First-principles data

MACE-MPA-0 (machine-learned potential) run on hcp In finished: atomic volume = 27.4 A^3/atom; vs observed: In (I4/mmm): volume = 25.49 Å³/atom (diffraction)
DFT (PBE) run on HfGeO₄ (Cmmm) finished: static dielectric constant ε0 = 22.0